DFT results

PBEsol gives CoNiGe2 in P4/mmm (on the lattice of CoNiSi2) an average distance from each atom to its closest neighbor of 2.395 Å and a mean distance between the germanium site and the 14 closest atoms of 2.559 Å.
PET-OMAD-S (machine-learned potential) predicts that Heusler YPd2Pb in Fm-3m, No. 225 has a lowest Γ-point phonon frequency excluding acoustic modes (imaginary reported as negative) of 66.44 1/cm.
PBEsol gives ZnTe a Debye temperature derived from elastic moduli of 224.9 K. Experiment gives it a Debye temperature of 225.3 K (from elastic constants, ultrasonic elastic constants at low temperature).
vdW-DF-C09 predicts that rhombohedral Nb2MoB6 in R-3m, No. 166 has a ΔEf of -0.66 eV atom⁻¹.
PBE gives HAlO2 in Pmn21 (-1.5% biaxial strain in the (001) plane) a volume per atom of 7.1 Å³ per atom. Measurements on unstrained HAlO2 (Pmn21) find a volume of 7.05 Å³/atom (diffraction).
LDA gives Mo3Ag in Pm-3m (on the lattice of Mo3Ni) a DOS near EF (about ±0.2 eV) of 0.539 states/eV per atom and a mean magnitude of the group velocity on the Fermi surface of 7.078 10⁵ m/s.
LDA predicts that alpha-Mg (under an applied pressure of 0.5 GPa) has a volume per atom of 21.3 Å³ per atom. Measurements on Mg (P63/mmc) at ambient pressure find a volume of 23.79 Å³/atom (diffraction).
GFN1-xTB (tight binding) predicts that zinc-blende BP (+1.5% [111] uniaxial strain) has a volume per atom of 12.1 Å³ per atom. As measured, unstrained BP (F-43m) has a volume of 11.77 Å³/atom (diffraction).
PW91 predicts that InGaN2 in P-4m2 (+2.4% uniaxial strain along [001], other dimensions held) has an energy relative to the unstrained structure of 4.759 meV atom⁻¹ and a uniaxial stress (tension positive) of 4.818 GPa.
r2SCAN gives CuWAl6 in P4/mmm a lowest Γ-point phonon frequency excluding acoustic modes (imaginary reported as negative) of 52.42 1/cm.
PBEsol predicts that tetragonal Sn2GeSi in P-4m2, No. 115 has an isotropic shear modulus μ (Hill approximation) of 32.88 GPa, a VRH Young's modulus of 82.46 GPa, an elastic constant C11 of 103.3 GPa, an elastic constant C12 of 25.00 GPa, an elastic constant C13 of 39.74 GPa and an elastic constant C33 of 87.15 GPa.
r2SCAN gives tetragonal Ti2RuMo in P4/mmm, No. 123 a volume per atom of 15.0 Å³ per atom.